Formula, Space group, measured, Functional, Result
Ca4TaNbO9, P3c1, -, DFT-r2SCAN, mass density 4.726 g cm⁻³; ⟨dNN⟩ 2.057 Å; unit cell dimension a 5.640 Å; c lattice constant 14.75 Å; mean radius of the first coordination shell around the calcium site 2.356 Å
C12H12Br4CuN2, P-1, "a = 6.244, b = 7.459, c = 9.59 Å (single crystal, 120 K, single-crystal X-ray diffraction, on the paper's own axes)", r²SCAN+D3(BJ), mass density 2.518 g cm⁻³; ⟨dNN⟩ 1.314 Å; unit cell dimension a 6.754 Å; unit-cell parameter b 7.501 Å; c lattice constant 8.389 Å; ⟨d⟩ from the Br site to its 3 NNs 2.569 Å